Calculated properties

r2SCAN+D4 predicts that Sb$_4$N$_6$Se (Pnnm) (at 2 GPa) has a mean atomic volume of 15 Å3/atom.

DFT-LDA predicts that SnY$_4$S$_7$ (P-3m1) (at 0.5 GPa) has a mean atomic volume of 23 Å3/atom.

r2SCAN meta-GGA gives K$_2$PdCu$_2$Cl$_8$ (C2/m) a mean atomic volume of 24 Å3/atom.

GGA-PBEsol gives Pt2NiSn (P4/mmm) a mean atomic volume of 15 Å3/atom.

HSE06 hybrid DFT gives Sc$_2$OsNi (P4/mmm) a mean atomic volume of 16 Å3/atom.

r2SCAN meta-GGA predicts that h-BN-type ZnO (P63/mmc) has a mean atomic volume of 11 Å3/atom. Experiment gives ZnO (P63mc) a volume of 11.90 Å³/atom (293 K, diffraction).

PET-OMat-S (machine-learned potential) gives Li$_2$BaSiO$_4$ (lithium barium orthosilicate) (I-42m) a mean atomic volume of 13 Å3/atom. Experimentally, Li2BaSiO4 (P63cm) has a volume of 12.55 Å³/atom (298 K, diffraction).

r2SCAN+rVV10 gives Nb9AsO25 (P4/n) a mean atomic volume of 13 Å3/atom.

GGA-PBEsol gives MnPtCo$_3$Ni$_3$ (Amm2) a mean atomic volume of 11 Å3/atom.

GGA-PBEsol predicts that AgRuNi$_2$C (P4/mmm) has a mean atomic volume of 12 Å3/atom.

PET-OMat-S (machine-learned potential) gives SiGe$_4$ (R-3m) a mean atomic volume of 23 Å3/atom.

GGA-PBEsol predicts that Ga$_4$Al$_3$N$_2$As$_5$ (R3m) has a mean atomic volume of 19 Å3/atom.